Simulation summary

HSE06 predicts that a slab model of the (001) surface of Ca$_{3}$InGa (~8 Å thick ({110} of the parent tetragonal lattice), outermost Ca replaced by Li) has a work function of 3.61 eV. r²SCAN+rVV10 predicts that a 2D form of δ-gallium(II) selenide (P6$_{3}$mc, no. 186) (2-layer) has a computed band gap of 2.03 eV. As measured, GaSe (P63mc) has a band gap of 3.0 eV (film, 2 layers, 77 K, scanning tunnelling spectroscopy). HSE06 predicts that the (001) surface of K$_{2}$MoO$_{2}$S$_{2}$ (potassium dithiomolybdate) (C2/c, no. 15) (12.3-Å-thick slab) has an electron affinity of 3.19 eV. PBEsol predicts that Ba$_{5}$Sb$_{4}$ (P2$_{1}$/c, no. 14) has a lattice constant a of 9.865 Å, a lattice constant b of 9.006 Å and a lattice constant c of 8.966 Å. DSH+SOC predicts that Sn on the Ge site (SnGe) in MgAg$_{2}$GeS$_{4}$ (I$\bar{4}$, no. 82) (on 1 of 5 sublattice sites) has a computed widest gap near the Fermi level of 2.897 eV and a computed gap between filled and empty levels of 2.897 eV. HSE06 predicts that LiTaIrAl (F$\bar{4}$3m, no. 216) has a computed band gap of 1.06 eV. MS-PBEl predicts that a Cl-on-O substitution (Cl_O) (site 4 of 6) in monoclinic Ca2LaRuO6 (Pc, No. 7) (1 of 24 replaced) (remark: not the ground state) has a net spin moment of the cell of 11 μB and a largest spin moment on one atom of 2.026 μB. LDA gives a 2D form of PbMn$_{2}$Br$_{6}$ (C2/m, no. 12) (2-layer) a mean electron mass of 1.32 electron masses.